At the r2SCAN level, Be₄Cd₂Se₅S (P1) shows a volume of 19.9 A^3/atom.
According to HSE06, ordered Hf₀.₇₅Ti₀.₂₅Se₂ (P1) has a volume of 22.0 A^3/atom.
According to PBEsol, Sc4Au2CuGa (R-3m) has a volume of 18.3 A^3/atom.
At the EAM (force field) level, Pt₄W (I4/m) shows a volume of 15.7 A^3/atom.
According to r2SCAN, Al₄Ag₃Cu₂ (Fmm2) has a volume of 15.0 A^3/atom.
According to PBEsol, Ir₃CoTi₂ (R3̄m) has a volume of 14.5 A^3/atom.
At the r2SCAN+SOC level, SnTiS₄ (P2₁/c) shows a volume of 19.4 A^3/atom.
At the PBEsol level, Pd₆Cu₂Co (Immm) shows a volume of 13.6 A^3/atom.
According to PET-OMAD-S (machine-learned potential), Sc₄C₂STe (Amm2) has a volume of 16.2 A^3/atom.
At the r2SCAN level, ordered Sr₀.₇₅Ca₀.₂₅S (Cmmm) shows a volume of 26.6 A^3/atom.
At the SG4 level, Cr₃C₂ (chrome carbide) (R3̄c) shows a volume of 9.1 A^3/atom. When Cr3C2 (Pnma) is measured, the volume is 8.98 Å³/atom (diffraction).
According to MACE-MPA-0 (machine-learned potential), MgNi6AsP3 (Amm2) has a volume of 12.3 A^3/atom.